First-principles data

optB88-vdW run on NiCoPdMoGe₂ in #99, superlattice with a 1 + 1 repeat (remark: doubtful: the average over energy may be far from the value at the Fermi level itself, and can even change the other way) finished: electronic density of states near the Fermi level (within about 0.4 eV) = 0.882 states/eV per atom
r2SCAN run on NiAs-type TiS finished: V/N = 14.8 A^3/atom; vs experiment: volume = 15.18 Å³/atom (diffraction)
PET-OMat-S (machine-learned potential) run on MoSi2-type AlCr₂ finished: isotropic shear modulus μ (Hill approximation) = 99.71 GPa, VRH Young's modulus = 227.8 GPa, second-order elastic constant C11 = 220.9 GPa, second-order elastic constant C12 = 26.77 GPa, second-order elastic constant C13 = 56.81 GPa, second-order elastic constant C33 = 237.9 GPa
r2SCAN+rVV10 run on PbZnSe2, sheet, two layers, parallel, Se over Se finished: theoretical E_gap = 0.00 eV
Stillinger-Weber (force field) run on Cd₂Zn₂SSeTe₂ in #5, superlattice with a 1 + 1 repeat finished: V/N = 27.2 A^3/atom
TPSS run on Li2Lu2Pd2SiGe in R3m, 1 + 1 superlattice finished: hole effective mass (harmonic mean over directions) = 0.224 m₀
PBEsol run on AgAsS in #62 finished: V/N = 22.7 A^3/atom
SG4 run on SnCa₂BaO in #123 finished: V/N = 25.5 A^3/atom